DFT results

DFT-PBEsol predicts that hexagonal close-packed Pb has a volume of 30.0 Å³ per atom. As measured, it has a volume of 29.31 Å³/atom (diffraction).

PBE+U gives Ca₂ZrVO₆ in P1̄ a largest spin moment on one atom of 0.990 μB.

DFT-PBE gives ordered MgS₀.₅Se₀.₅ in P3m1 (at a pressure of 2 GPa) a lattice constant a of 4.102 Å, a lattice constant c of 6.587 Å, a density of 2.762 g/cm³, a mean distance to the nearest neighbour of 2.468 Å, a shortest distance from Se to its first shell of neighbours of 2.530 Å and a longest distance from Se to its first shell of neighbours of 2.570 Å.

DFT-r2SCAN predicts that stannite-type Cu₂FeSnSe₄ has a density of states within about 0.4 eV of the Fermi level of 0.248 states/eV per atom and a largest spin moment on one atom of 3.177 μB.

DFT-PBEsol predicts that K₂TaVO₆ in Amm2 has a longest distance from K to its first shell of neighbours of 2.852 Å.

DFT-PBE gives ordered Ga₀.₂₅Al₀.₇₅As in P2/m (+2% equibiaxial strain in (100)) a volume of 19.4 Å³ per atom.

PBE0@PBE predicts that Pb₂AlNbO₆ in P4/mmm (+1.2% equibiaxial strain in (110)) has a calculated smallest direct gap of 3.104 eV.

MACE-MPA-0+D3(BJ) (machine-learned potential) predicts that MgGeO3 in R32 (remark: without LO-TO splitting) has a highest zone-center phonon of 685 cm⁻¹. When MgGeO3 (R-3) is measured, the highest zone-centre phonon is 722 cm⁻¹ (powder, Raman and infrared spectroscopy).

DFT (LDA) predicts that Ga4TeSeS2 in Pm has a lowest optical phonon at the zone centre (negative if imaginary) of 47.46 cm⁻¹.

DFT-r2SCAN predicts that Ta₂NbCo₉ in P3̄m1 (+1.5% [112̄0] uniaxial strain) has a volume of 11.8 Å³ per atom.

rev-vdW-DF2 predicts that SrMgI₄ in R3̄m has a lowest optical phonon at the zone centre (negative if imaginary) of -133.6 cm⁻¹.

DFT-PBEsol predicts that C in Ia-3 (-1.2% biaxial strain in the (110) plane) has a hole mass (harmonic mean over directions) of 0.488 m_e, an energy relative to the unstrained cell of 6.094 meV/atom and a mean in-plane stress, positive in tension of -14.77 GPa. When unstrained C (diamond, Fd-3m) is measured, the hole mass is 1.1 m_e (300 K).

DFT-PBEsol predicts that HfFeSe in F4̄3m has a lattice constant a of 5.738 Å, a density of 11.02 g/cm³, a mean distance to the nearest neighbour of 2.485 Å, a shortest distance from Se to its first shell of neighbours of 2.485 Å and a longest distance from Se to its first shell of neighbours of 2.485 Å.

DFT-r2SCAN predicts that FeB in Pnma has a magnetic moment of 0.89 μB per atom. In the lab, FeB (Pnma) shows a net moment of 0.55 μB/atom (from magnetic isotherms, on a polycrystal).

DFT-PBE gives LiInTe₂ in R3m (-1% equibiaxial strain in (0001)) (remark: doubtful: it includes the strain energy of another functional's geometry) an energy relative to the unstrained cell of 4.889 meV/atom.

DFT-PBE gives Zr2TiVC4 in Pmmm (+3% uniaxial strain along [100]) a longest distance from C to its first shell of neighbours of 2.314 Å and a mean transverse strain of -0.610 %.

DFT-r2SCAN predicts that Hf₂Ti₅IrSi₈ in Pm (+1.2% equibiaxial strain in (010)) has a density of states within about 0.4 eV of the Fermi level of 0.455 states/eV per atom, an energy relative to the unstrained cell of 3.566 meV/atom and a mean in-plane stress, positive in tension of 3.110 GPa.

DFT-PBEsol predicts that CrTiVN3 in P-3m1 (on the lattice of CrTiNbN3) has a density of states within about 0.4 eV of the Fermi level of 0.642 states/eV per atom, a spin polarisation near the Fermi level of -2.11 % and a largest spin moment on one atom of 2.268 μB.

PBE+D3(BJ) predicts that MoReS₃Se in P3m1 (-0.5% equibiaxial strain in (0001)) has a lattice constant a of 3.118 Å, a lattice constant c of 12.38 Å, a density of 7.290 g/cm³, a mean distance to the nearest neighbour of 2.416 Å, a shortest distance from Re to its first shell of neighbours of 2.362 Å and a longest distance from Re to its first shell of neighbours of 2.586 Å.

SCAN gives Cr2TaNbO8 in Imm2 a calculated band gap of 1.75 eV.

PET-OMAD-S (machine-learned potential) predicts that Mg₂CdBiCl₃ in P4/mmm has a bulk modulus of 41 GPa.

DFT-r2SCAN predicts that CrMoN₂ in P3̄m1 (P3̄m1 site ordering, fraction of unlike pairs = 25%) has a calculated band gap of 0.00 eV.

r²SCAN+rVV10 gives ordered Hf₀.₅Zr₀.₅Mn₂ in P6₃mc (spin polarisation off) a density of states within about 0.4 eV of the Fermi level of 1.219 states/eV per atom.

DFT-PBEsol gives Be2CuH6 in C222 a formation energy of 0.19 eV per atom.

DFT (LDA) predicts that 4H-Cu (+0.5% [112̄0] uniaxial strain) (remark: without LO-TO splitting) has a highest zone-center phonon of 275 cm⁻¹.

DFT-PBE gives ordered Hf₀.₇₅Zr₀.₂₅S₂ in P4̄m2 (remark: without LO-TO splitting) a highest zone-center phonon of 372 cm⁻¹.

DFT-r2SCAN gives WSiC2 in P3m1 a density of states within about 0.4 eV of the Fermi level of 0.384 states/eV per atom.

DFT (LDA) gives eta2-AlCu in C2/m (-1.2% uniaxial strain along [001]) a volume of 13.1 Å³ per atom. As measured, unstrained AlCu (C2/m) has a volume of 14.03 Å³/atom (diffraction).

DFT-PBE predicts that BaPbSn2O6 in P4/mmm (at 5 GPa) has a volume of 14.2 Å³ per atom.

DFT (LDA) gives Mn6SnGe in P4/mmm (+0.5% uniaxial strain along [100]) (remark: not the ground state) a density of states within about 0.2 eV of the Fermi level of 1.109 states/eV per atom, a spin polarisation near the Fermi level of -22.68 % and a largest spin moment on one atom of 2.550 μB.

DFT-r2SCAN predicts that W₂Co₂CS in Pmn2₁ has a density of states within about 0.4 eV of the Fermi level of 0.598 states/eV per atom.

DFT-PBEsol predicts that HgPb2Sn in Cm (at 6 GPa) has a lattice constant a of 5.893 Å, a lattice constant b of 3.274 Å, a lattice constant c of 10.46 Å, a density of 12.19 g/cm³, a mean distance to the nearest neighbour of 3.089 Å and a shortest distance from Pb to its first shell of neighbours of 3.100 Å.